Simulation summary

AlN2SiTi4 [P-6m2], (11-20) surface plane, 4.4 Å film
functional: HSE06
calculated band gap: 0.00 eV

C5Ti3V2 [C2/m], neutral vanadium antisite on the titanium site (site 2 of 2), 30-atom cell
functional: rev-vdW-DF2
electronic density of states near the Fermi level (within about 0.4 eV): 0.391 states/eV per atom

Ag2CdGeS4 [Pna21]
functional: r²SCAN
a-axis length: 13.82 Å
b: 8.041 Å
length of lattice vector c: 6.637 Å
measured: a = 13.742, b = 8.037, c = 6.591 Å (single crystal, single-crystal X-ray diffraction, on the paper's own axes)

Sc4AuGa3 [P4/mmm], Li substituting for Au, 1 in 4
functional: PET-MAD-S 1.6 (machine-learned potential)
substitution energy E_sub: 1.24 eV

Fe2Ge2Yb [I4/mmm], (100) surface plane, 5.8 Å film
functional: r²SCAN
remark: doubtful: it includes the strain energy of another functional's geometry
surface formation energy: 1.45 J m⁻²

Zr3In2Al [P4/mmm], neutral Al-on-Zr antisite (next to 8 In and 4 Zr), 24-atom cell
functional: AM05
electronic density of states near the Fermi level (within about 0.4 eV): 0.638 states/eV per atom

InSc2Se [R-3m], (11-20) surface plane, 5.4 Å film
functional: mBEEF
calculated band gap: 0.00 eV

AcCsS2 [R3m]
functional: mBEEF
remark: doubtful: it includes the strain energy of another functional's geometry
E_form: -2.11 eV atom⁻¹

hexagonal yttria [P-3m1], gadolinium substitutional on yttrium, 1 in 18
functional: PBEsol+SOC
net spin magnetic moment per cell: 6.954 μB
maximum site-projected spin moment: 6.729 μB
largest absolute orbital contribution to an atom's magnetic moment: 0.016 μB

Co4Fe6NiPd [P4mm], manganese substitutional on cobalt (next to 5 Co and 8 Fe), 25% Mn
functional: PBEsol
a-axis length: 2.710 Å
length of lattice vector c: 18.47 Å
average distance from the impurity site to the 13 nearest atoms: 2.534 Å
change in average atomic volume: -0.616 %

Ca2Cu3O5 [Cmmm]
functional: r²SCAN
a-axis length: 3.860 Å
b: 19.12 Å
length of lattice vector c: 3.198 Å
mass per unit volume: 4.936 g/cm³
avg. NN distance rNN: 2.021 Å
average bond length from Cu to its 4 closest atoms: 1.922 Å

BiO6Pb2Ru, thin (001)-oriented layer, about 8 Å thick (on the ordered crystal's own axes), with Ba for the outermost Pb
functional: HISS
calculated band gap: 2.45 eV

ordered Cd0.5Zn0.5S [Pmm2], neutral zinc antisite on the cadmium site (site 2 of 2), 24-atom cell
functional: r²SCAN
mean radial displacement of the defect's first coordination shell (positive outward): -0.162 Å
maximum host-atom displacement Δr_max: 0.173 Å

rhombohedral CrCl3 [R-3], sheet, 2 layers
functional: vdW-DF-cx
maximum site-projected spin moment: 2.955 μB

TiAl7O12 [P1]
functional: r²SCAN
atomic volume: 8.6 Å³/atom

tin sesquiselenide (Sn2Se3) [R-3m], isolated sheet, 3 layers
functional: mTASK
workfunction: 4.82 eV

Ag3Se4V [P-43m]
functional: mBEEF
calculated maximum bandgap in the neighbourhood of the Fermi energy: 0.771 eV
calculated energy of the lowest unoccupied state relative to the highest occupied state: 0.771 eV

Ba2Au [I4/mcm], (100) surface, 15.7 Å film
functional: r2SCAN+rVV10
workfunction: 2.34 eV

HgZn2Se3 [Cc]
functional: r²SCAN
average electron effective mass: 0.08 m_0

AlGa2N2P [P63mc]
functional: rMS-RPBEl
electronic density of states near the Fermi level (within about 0.4 eV): 0.046 states/eV per atom

TiS [P63/mmc], Sc substituting for Ti, 1 in 18
functional: r²SCAN
electronic density of states near the Fermi level (within about 0.4 eV): 0.630 states/eV per atom

PtCu6 [R-3m]
functional: HSE06
remark: doubtful: it includes the strain energy of another functional's geometry
E_form: -0.06 eV atom⁻¹

ordered Cd0.625Zn0.375Se0.75Te0.25 [R3m], neutral cadmium antisite on the tellurium site (next to 4 Cd), 48-atom cell
functional: HSE06
calculated maximum bandgap in the neighbourhood of the Fermi energy: 0.509 eV
calculated energy of the lowest unoccupied state relative to the highest occupied state: 0.509 eV

AsGa4NP2 [Cm], (010) surface plane, 9.3 Å film
functional: HSE12
calculated band gap: 2.09 eV